DFT results

[PW91] Y₂AlSi₂ (100) in Immm, slab thickness = 8.1 Å (remark: doubtful): density of states within about 0.2 eV of the Fermi energy = 0.634 states/eV per atom
[DFT-PBEsol] CaGaGe in P6₃/mmc, neutral Ca-site vacancy (V_Ca) (next to 6 Ge), calculated in a cell of 36 atoms: density of states within about 0.4 eV of the Fermi energy = 0.177 states/eV per atom
[PW91] RuRhAl₂ (110) in P4/mmm, slab thickness = 10.5 Å: theoretical energy band gap = 0.00 eV
[PBEsol+U] ordered Hf₀.₅Zr₀.₅O₂ in I4̄m2 (remark: doubtful): direction-averaged hole mass mh (harmonic mean) = 1.886 m0
[DFT-r2SCAN] SrCaN in P2/m, (110) surface, 9.5 Å film: mean nearest-neighbour (NN) spacing = 2.412 angstrom, separation of the film's two opposite outermost atomic planes = 8.002 angstrom, minimum atomic pair distance r_min = 2.319 angstrom
[SevenNet-0 (machine-learned potential)] K5CuSb2 in R-3m: volume = 35.8 Å^3/atom
[HSE06@PBE] thortveitite-type Mg2As2O7 in C2/m, (110) surface, 15.5 Å film (remark: doubtful: the cells may differ in a second way, such as a distortion that only some of them made, so their differences needn't come from the stated change): VBM depth below vacuum = 9.02 eV
[optB88-vdW] NbAs (110) in I4₁md, slab thickness = 6.1 Å: WF = 3.90 eV
[SevenNet-0 (machine-learned potential)] ordered Hf₀.₇₅Zr₀.₂₅O₂ in I4̄2m, neutral Hf-site vacancy (V_Hf) (site 2 of 2), 24-atom supercell, referenced to the pure elements: defect formation enthalpy ΔHf = 15.72 eV
[PET-OMat-S (machine-learned potential)] ordered CdTe₀.₇₅S₀.₂₅ in Pm3̄m: volume = 27.0 Å^3/atom
[bond-order (force field)] zinc-blende CdSe (110) in F4̄3m, slab thickness = 8.6 Å: specific surface energy = 0.75 J/m^2
[PBE0@PBE] Mg2SnSiN4 in I-4: theoretical largest eigenvalue gap in the neighborhood of the Fermi level = 3.888 eV, theoretical E_gap (HOMO-LUMO) = 3.888 eV
[optB88-vdW] ordered Sr₀.₅Ca₀.₅H₂ (100) in Pmn2₁, slab thickness = 7.5 Å: VBM depth below vacuum = 4.39 eV
[rev-vdW-DF2] ordered Mo₀.₂₅W₀.₇₅GeSi in I4mm, In replacing Si (In_Si) (next to 5 Ge, 1 Mo and 4 W), with 25% indium: density of states within about 0.4 eV of the Fermi energy = 0.284 states/eV per atom
[rigid-ion Morse (force field)] Ba₃SiO₅ in I4/mcm: volume = 17.0 Å^3/atom [lab value: volume 16.62 Å³/atom (diffraction)]
[PBE+D3(BJ)] ZrPCl in P3m1, sheet, 1 layer thick: theoretical energy band gap = 2.06 eV